DFT results

Compound	Symmetry	System	experimental value	Functional	Calculated minimum vertical band gap [eV]
tetragonal AlAsS₂Se₂	P4̄, #81	-2% [110] uniaxial strain	-	LDA	1.074
orthorhombic GeSiO₄	Cmmm, #65	-	-	PBEsol+U	3.050
rhombohedral In₂AlGaO₆	R3, #146	at 6 gigapascals	-	RPBE	2.522
tetragonal TaBiV₂O₁₀	P4, #75	-	-	HSEsol	2.179
In4Ga2P3As3	Cm	-0.75% uniaxial strain along [001]	-	HSE06@PBE	0.961
tetragonal HfO₂	-	-	HfO2 (monoclinic, P21/c): smallest direct gap = 5.61 eV (powder, 300 K, diffuse reflectance)	GW (G0W0@PBE)	6.363
monoclinic ZnSiO₃	Cm, #8	-	-	HSE06@PBE	2.741
GeSi5N8	Pm	+2% biaxial strain in the (001) plane	-	HSE06@PBE	5.554